According to r²SCAN+SOC, a sheet of GaSbSe3 (remark: doubtful) has an ionisation energy of 5.03 eV.
At the rev-vdW-DF2 level, trigonal Ge2VSbTe5 [P3m1] (+1.6% biaxial strain in the (0001) plane) shows an average DOS within approximately ±0.2 eV of the Fermi level of 0.441 states/eV per atom, a spin polarisation near the Fermi level of 89.09 %, a maximum atom-resolved spin moment of 2.123 Bohr magnetons, an energy relative to the unstrained structure of 3.402 meV/atom and an average in-plane stress (σxx + σyy)/2 (tensile > 0) of 1.252 GPa.
According to PBEsol, tetragonal Cs2LiAsI6 [P4/mmm] has a cell parameter a of 5.704 Å, a lattice parameter c of 11.96 Å, a density of 4.734 g cm⁻³, an average nearest-neighbour interatomic distance of 3.048 Å, a shortest Li–neighbor distance in the first coordination shell of 2.852 Å and a maximum first-shell Li–neighbour separation r_max of 3.162 Å.
According to r2SCAN, monoclinic LiV3Zn2O8 [C2/m] has a net magnetization of 0.29 μ_B/atom.
According to AM05, orthorhombic Mo2TiNbN4 [Pmmm] (on the lattice of Hf2TiNbN4) has a theoretical band gap of 0.00 eV.
At the MS2 level, hexagonal LaH2F [P6/mmm] (-1% uniaxial strain along [11-20]) shows a theoretical band gap of 2.91 eV.
At the mBJ level, monoclinic Mg2TiSiO6 [Cm] (on the lattice of Mg2SiGeO6) (remark: doubtful) shows a me* of 2.03 m0.
According to revPBE, rhombohedral CoMn [R-3m] (remark: doubtful) has a mean atomic volume of 10.8 Å³ per atom.
According to r2SCAN, MgCu2-type ZrFe2 has an average DOS within approximately ±0.2 eV of the Fermi level of 0.554 states/eV per atom, a spin polarisation near the Fermi level of 5.17 % and a maximum atom-resolved spin moment of 2.419 Bohr magnetons. Experiment gives it an ordered moment of 2.11 μB (for Fe, leaving out a diffuse negative magnetisation, at 4.2 K, by polarised neutron diffraction, on a single crystal).
According to PET-OMat-S (machine-learned potential), gray antimony (Sb) has a lowest ω_opt(Γ) (< 0 if imaginary) of 115.8 cm-1.
At the PBEsol level, orthorhombic TaNiAl [Cmmm] shows a mean atomic volume of 14.1 Å³ per atom.
According to PBE, trigonal CdMnS2 [P3m1] (remark: not the ground state; doubtful: it includes the strain energy of another functional's geometry) has a relative total energy (Cm phase taken as zero) of 9.13 meV/atom.
At the LDA level, orthorhombic Pb4SSeTe2 [Fmmm] shows an enthalpy of formation of -0.44 eV atom⁻¹.
At the r2SCAN level, Al4Zr2C5 [R-3m] (-1.5% biaxial strain in the (0001) plane) shows a cell parameter a of 3.291 Å, a lattice parameter c of 41.25 Å, a density of 4.512 g cm⁻³, an average nearest-neighbour interatomic distance of 2.075 Å, a shortest Al–neighbor distance in the first coordination shell of 1.929 Å and a maximum first-shell Al–neighbour separation r_max of 2.176 Å.
At the PBE+D3(BJ) level, an isolated sheet of Sr2CuO2I2 shows a theoretical band gap of 0.00 eV.
According to PW91, tetragonal GaAlN2 [P4/mmm] (-2% uniaxial strain along [001]) has a theoretical direct gap Eg,dir of 1.840 eV.